Computed values

CsCl-type ScRu, (110) surface plane, 13.6 Å slab
functional: MACE-MPA-0 (machine-learned potential)
surface energy: 1.81 J/m2

β-silicon nitride (space group P63/m), substitutional Ge impurity at the Si site, 1-in-12 replacement
functional: HSE06@PBE
calculated widest gap near the Fermi level: 5.479 eV
calculated gap between filled and empty levels: 5.479 eV
lab value: undoped Si3N4 (amorphous): band gap 5.0 eV (approximate value)

wurtzite GaN (space group P63mc)
functional: GGA-PBE
volume: 11.8 Å³/atom
lab value: volume 11.52 Å³/atom (diffraction)

HfTaNb2N4 (space group Pmm2), neutral Hf vacancy, 32-atom cell, from the pure elements
functional: vdW-DF-C09
remark: doubtful: it includes the strain energy of another functional's geometry
formation energy: 2.82 eV

Al2PAs (space group R3m), (11-20) surface plane, 7.9 Å slab
functional: HSEsol
calculated smallest direct gap: 2.242 eV

TaWMo2 (space group P2/m), substitutional Ti impurity at the W site, dopant: Ti, 12.5%
functional: r²SCAN
density of states within about 0.4 eV of the Fermi level: 0.469 states/eV per atom

HfNbCN (space group R3m), Si substituting for C, under +1.5% of biaxial strain in the (0001) plane, 1 in 7
functional: GGA-PBE
density of states within about 0.4 eV of the Fermi level: 0.326 states/eV per atom

CoNiSi4 (space group P4/mmm), neutral Si-on-Ni antisite defect, pure-element reservoirs, 24-atom supercell
functional: GGA-PBE
remark: doubtful: it includes the strain energy of another functional's geometry
formation energy: 3.24 eV

WSSe (space group Pm)
functional: r²SCAN
calculated widest gap near the Fermi level: 0.917 eV
calculated gap between filled and empty levels: 0.917 eV
lab value: WSSe (P3m1): optical gap 1.84 eV (film, 1 layer, photoluminescence band centre)

Fe2Co2PtNi (space group Amm2), (010) surface plane, 3.6 Å slab
functional: GGA-PBEsol
density of states within about 0.2 eV of the Fermi level: 1.391 states/eV per atom
spin polarisation near the Fermi level: -69.12 %
largest spin moment on one atom: 2.897 μB

KCu3S2 (space group C2/m), neutral Cu vacancy (10-fold site), pure-element reservoirs, 36-atom supercell
functional: GGA-PBEsol
formation energy: 0.21 eV

zinc-blende TlBi, (110) surface plane, 9.7 Å slab
functional: GGA-PBEsol
remark: doubtful: the cells may differ in a second way, such as a distortion that only some of them made, so their differences needn't come from the stated change
density of states within about 0.2 eV of the Fermi level: 0.139 states/eV per atom